First-principles data

| Formula | Space group | Functional | Remark | Atomic volume [Å^3/atom] | measured |
|---|---|---|---|---|---|
| MgSc2Zn | Fm-3m | PBEsol | - | 20.0 | - |
| Mn3Fe5 | Pmm2 | PBEsol | doubtful | 10.0 | - |
| B3InSb3As | Pmm2 | MACE-MPA-0 (machine-learned potential) | doubtful: it relaxed to a cell whose proportions differ from the given one's by over 8% | 20.7 | - |
| CrGa2S4 | P-3m1 | rVV10 | - | 20.8 | - |
| Fe2SiGe | P2_1 | PBEsol | - | 11.5 | - |
| MgS | F-43m | rVV10 | - | 23.0 | MgS (Fm-3m): volume 17.61 Å³/atom (diffraction) |
| Sr2Ag2In | P4/mbm | r2SCAN | - | 28.8 | - |
| La3AuZn2 | P4/mmm | PET-OMAD-S (machine-learned potential) | doubtful: it relaxed to a cell whose proportions differ from the given one's by over 8% | 25.1 | - |